First-principles data

HSE gives high quartz (SiO2) (+1.2% uniaxial strain along [0001]) a calculated lowest direct band-gap energy E_dir of 7.637 eV, an energy relative to the unstrained structure of 0.671 meV atom⁻¹ and an axial stress under uniaxial loading (tensile positive) of 1.327 GPa. Experiment gives unstrained SiO2 (P42/mnm) an optical gap of 8.75 eV (single crystal, 290 K, optical absorption threshold).
HLE17 predicts that Zn4BeS3Se2 [R3m, rhombohedral] has a calculated lowest direct band-gap energy E_dir of 2.618 eV.